Calculated properties

At the DFT-LDA level, trigonal gallium aluminum arsenide (GaAl2As3) (space group P3m1) shows a computed widest DOS gap near the Fermi level E_F of 0.937 eV and a computed ε(lowest unoccupied) − ε(highest occupied) of 0.937 eV.
According to DFT (PBEsol), a substitutional Al impurity at the Sn site in cubic SnSi3C4 (space group P-43m) (substituted fraction x = 1/4) has a computed widest DOS gap near the Fermi level E_F of 1.584 eV and a computed ε(lowest unoccupied) − ε(highest occupied) of 0.000 eV.
According to GLLB-SC, a neutral Be-on-Zn antisite defect in trigonal beryllium zinc selenide (BeZnSe2) (space group P3m1) (simulation box of 36 atoms) has a computed widest DOS gap near the Fermi level E_F of 3.740 eV and a computed ε(lowest unoccupied) − ε(highest occupied) of 3.740 eV.
At the DFT (r2SCAN) level, a neutral vacant Zn site in tetragonal rubidium zinc arsenide (RbZn4As3) (space group P4/mmm) (simulation box of 32 atoms) shows a computed widest DOS gap near the Fermi level E_F of 0.345 eV and a computed ε(lowest unoccupied) − ε(highest occupied) of 0.000 eV. When undoped RbZn4As3 (P4/mmm) is measured, the band gap is 0.58 eV (polycrystal, Arrhenius fit of intrinsic resistivity above 595 K).
According to hybrid DFT (HSE06), tetragonal barium zirconium tin oxide (Ba4Zr3SnO12) (space group P4/mmm) has a computed widest DOS gap near the Fermi level E_F of 4.390 eV and a computed ε(lowest unoccupied) − ε(highest occupied) of 4.390 eV.
According to HSE06@PBE, a neutral vacant Sb site in monoclinic PbSb2O3S3 (space group Cm) (simulation box of 27 atoms) (remark: doubtful) has a computed widest DOS gap near the Fermi level E_F of 1.107 eV.
At the PBE0@PBE level, a neutral S-on-Ge antisite defect in orthorhombic GeS2 (space group Ibam) (-2.4% biaxial strain in the (001) plane, 36-atom supercell) shows a computed widest DOS gap near the Fermi level E_F of 2.263 eV and a computed ε(lowest unoccupied) − ε(highest occupied) of 2.263 eV. Experiment gives undoped GeS2 (amorphous) an optical gap of 3.15 eV.
At the HSEsol level, a neutral vacant S site (next to 3 Hg and 1 Mg) in trigonal mercury magnesium sulfide (HgMgS2) (space group P3m1) (simulation box of 36 atoms) shows a computed widest DOS gap near the Fermi level E_F of 2.185 eV and a computed ε(lowest unoccupied) − ε(highest occupied) of 2.185 eV.
At the vdW-DF2 level, a neutral vacant Hf site in a sheet of hafnium zirconium platinum sulfide (HfZrPtS6) (simulation box of 36 atoms) shows a computed widest DOS gap near the Fermi level E_F of 1.300 eV and a computed ε(lowest unoccupied) − ε(highest occupied) of 0.180 eV.
At the DFT (PBE) level, a neutral Ga vacancy (next to 4 P) in Ga4P3As (space group Amm2) (32-atom cell) (remark: doubtful) shows a computed widest DOS gap near the Fermi level E_F of 0.987 eV. As measured, GaP0.75As0.25 (alloy, F-43m) has a band gap of 2.12 eV (300 K, indirect, single-crystal epitaxial film, optical measurement).
According to PBE0, a substitutional N impurity at the O site (site 3 of 6) in orthorhombic tantalum niobium oxide (Ta3NbO10) (space group Amm2) (substituted fraction x = 1/20) (remark: doubtful) has a computed widest DOS gap near the Fermi level E_F of 3.084 eV.
According to hybrid DFT (HSE06), a substitutional Zn impurity at the Ga site (site 2 of 2) in monoclinic yttrium scandium gallium nitride (YScGa4N6) (space group Cm) (Zn doping level: 8.33%) has a computed widest DOS gap near the Fermi level E_F of 3.196 eV, a computed ε(lowest unoccupied) − ε(highest occupied) of 0.321 eV, a total magnetization of the cell of 1 Bohr magnetons and a largest local magnetic moment (spin contribution) of 0.288 Bohr magnetons.
According to DFT-LDA, vacancy-ordered double perovskite Rb2PtCl6 (space group Fm-3m) has a computed widest DOS gap near the Fermi level E_F of 1.711 eV and a computed ε(lowest unoccupied) − ε(highest occupied) of 1.711 eV.
According to r2SCANh, trigonal GeC (space group P3m1) has a computed widest DOS gap near the Fermi level E_F of 2.689 eV and a computed ε(lowest unoccupied) − ε(highest occupied) of 2.689 eV.
According to DFT-LDA, hexagonal H4PF (space group P63mc) has a computed widest DOS gap near the Fermi level E_F of 7.016 eV and a computed ε(lowest unoccupied) − ε(highest occupied) of 7.016 eV.
According to PBE0, a neutral Mg vacancy (site 3 of 4) in Mg4CdSe5 (space group Cm) (30-atom cell) has a computed widest DOS gap near the Fermi level E_F of 2.314 eV, a computed ε(lowest unoccupied) − ε(highest occupied) of 0.627 eV, a total magnetization of the cell of 2 Bohr magnetons and a largest local magnetic moment (spin contribution) of 0.305 Bohr magnetons.